compound & space group & theory & remark & formation energy from the elements [eV atom⁻¹] & experimental value \\
\hline
Sr2ZrTiO6 & I4/m, tetragonal & MACE-MPA-0+D3(BJ) (machine-learned potential) & - & -3.42 & - \\
NaInSTe & Pmm2, orthorhombic & DFT (LDA) & doubtful: it includes the strain energy of another functional's geometry & -0.61 & - \\
Y6ScInN8 & C2/m, monoclinic & DFT-r2SCAN & doubtful: it includes the strain energy of another functional's geometry & -1.75 & - \\
La2ZnTiO6 & R-3 & MACE-MPA-0 (machine-learned potential) & - & -3.13 & - \\
InGa4PAs4 & Cm, monoclinic & DFT-PBE & - & -0.32 & - \\
Bi2SbS3 & P3m1, trigonal & PBE+D3(BJ) & - & -0.36 & - \\
SrCu3AuSb2 & R3m, rhombohedral & MACE-MPA-0 (machine-learned potential) & - & -0.25 & - \\
PbCd3Se2Te2 & Pm, monoclinic & WC & doubtful: it includes the strain energy of another functional's geometry & -0.36 & - \\
K2LuCuI6 & Fm-3m & PET-OMat-S (machine-learned potential) & - & -1.18 & - \\
RuVO4 & Cmmm, orthorhombic & BLYP & - & -1.85 & - \\
sphalerite (ZnS) & - & DFT-PBE & doubtful: the k-mesh, or the interpolation on it, may be too coarse & -0.83 & formation enthalpy -206.1 kJ/mol \\
SbSeS & C2/m & vdW-DF-C09 & - & -0.33 & - \\
LaLuIn2O6 & I-42m, tetragonal & DFT-r2SCAN & - & -2.59 & - \\
anatase-type ZrO2 & I41/amd & rSCAN & doubtful: it includes the strain energy of another functional's geometry & -3.77 & ZrO2 (phase not stated): formation enthalpy -1097 kJ/mol, or -3.79 eV/atom (298 K) \\
CaRuO2S & P4/mmm, tetragonal & DFT-PBE & - & -1.29 & - \\
Pb2HfZrO6 & P4/mmm, tetragonal & DFT-PBE & doubtful: it includes the strain energy of another functional's geometry & -2.47 & - \\
ZrTiS4 & P-4m2, tetragonal & DFT-PBE & - & -1.12 & - \\
Pd5PbSi & R3m & DFT-PBEsol & - & -0.26 & - \\
Sn5C3 & P-43m, cubic & DFT (LDA) & - & 1.02 & - \\
cubic BaTiO3 & Pm-3m & DFT-PBE & - & -3.09 & BaTiO3 (P4mm): formation enthalpy -394.8 kcal/mol, or -3.424 eV/atom \\
A15 Nb3Al & - & DFT-r2SCAN & - & -0.23 & formation enthalpy -77 kJ/mol (powder, 298 K, Knudsen effusion vapour pressure) \\
TlInSSe & P4/mmm, tetragonal & DFT-PBE & - & -0.31 & - \\
BaAl2SnO6 & R32, rhombohedral & DFT-PBEsol & - & -2.44 & - \\
SrCaNb2O6 & P4/mmm, tetragonal & RPBE & doubtful: it includes the strain energy of another functional's geometry & -2.58 & - \\